Calculated properties

formula  space group  case  method  remark  result  experimental value
HAlO2  Pnnm  -  DFT-PBEsol  -  volume 6.9 Å³ per atom  HAlO2 (Pnma): volume 7.38 Å³/atom (diffraction)
Hf2Ag  I4/mmm  +3% biaxial strain in the (001) plane  DFT (LDA)  -  DOS within ~0.2 eV of EF 0.426 states/eV per atom; mean carrier speed at the Fermi energy 4.500 10⁵ m/s; strain energy 12.98 meV/atom; average in-plane normal stress (+ tensile, − compressive) 3.531 GPa  -
Cd₃ZnS₄  P-43m  on the lattice of Cd3ZnSe4  DFT-PBEsol  -  VRH shear modulus G 21.81 GPa; Hill Young's modulus EH 53.70 GPa; elastic constant C11 52.78 GPa; elastic constant C12 23.51 GPa; elastic constant C44 28.50 GPa  -
In2CO  P4/mmm  -  DFT-PBE  doubtful  DOS within ~0.2 eV of EF 0.158 states/eV per atom  -